When the (100) In3AsSb2 surface (No. 119) (4.5 Å thick film) is calculated with PBEsol, the conduction band minimum below the vacuum level is 4.0 eV. When the (11-20) KSn2AsBr2 surface (No. 187) (4.2 Å thick film) is calculated with r²SCAN, the conduction band minimum below the vacuum level is 3.1 eV. When a 2D sheet of In3TeSeS (No. 8) (1-layer slab) is calculated with r2SCAN+D4, the conduction band minimum below the vacuum level is 4.1 eV. When a 2D sheet of ordered Mo0.5W0.5S2 (No. 12) (1-layer slab) is calculated with PBE+D3(BJ), the conduction band minimum below the vacuum level is 4.0 eV. When a sheet of PtSiSe2TeS (Cm) (1 layer) is calculated with rev-vdW-DF2 (remark: doubtful), the conduction band minimum below the vacuum level is 5.1 eV. When the (010) PtPdSe4 surface (No. 14) (11.8 Å thick film) is calculated with HSE06@PBE, the conduction band minimum below the vacuum level is 4.4 eV. In the lab, the (10-10) surface of GaN (P63mc) shows an electron affinity of 4.06 eV ((10-10) face, scanning tunnelling spectroscopy in vacuum). When the (10-10) wurtzite gallium nitride surface (5.5 Å thick film) is calculated with LDA, the conduction band minimum below the vacuum level is 4.2 eV. We ran PBEsol on the (010) surface of monoclinic NaOH (P21/m) (5.1 Å film) and found that its conduction band minimum below the vacuum level is 1.7 eV. We ran LDA on a 2D sheet of germanium disulfide (No. 137) (2-layer slab) and found that its conduction band minimum below the vacuum level is 4.7 eV. When a 2D sheet of silver nitrite (No. 44) (2-layer slab) is calculated with optB86b-vdW, the conduction band minimum below the vacuum level is 5.6 eV. When a 2D sheet of ordered Sn0.75Ge0.25O (No. 107) (2-layer slab) is calculated with HSE06@PBE, the conduction band minimum below the vacuum level is 3.1 eV. As measured, the (110) surface of AlSb (F-43m) has an electron affinity of 3.65 eV (single crystal, (110) face, photoelectric threshold minus gap). When the (110) surface of AlSb (F-43m) (8.8 Å film) is calculated with PBE, the conduction band minimum below the vacuum level is 4.0 eV. Experiment gives SiO2 (amorphous) an electron affinity of 0.9 eV (300 K, approximate). We ran PBEsol on the (010) silica surface (No. 9) (4.4 Å thick film) and found that its conduction band minimum below the vacuum level is 2.9 eV. When a 2D sheet of ordered Sn0.75Ge0.25Se is calculated with revPBE (remark: doubtful), the conduction band minimum below the vacuum level is 3.4 eV. We ran PBE0@PBE on the (11-20) surface of CdZnTe2 (P3m1) (13.3 Å film) and found that its conduction band minimum below the vacuum level is 3.2 eV. When the (100) PbSnSTe surface (No. 59) (8.7 Å thick film) is calculated with LDA, the conduction band minimum below the vacuum level is 4.0 eV.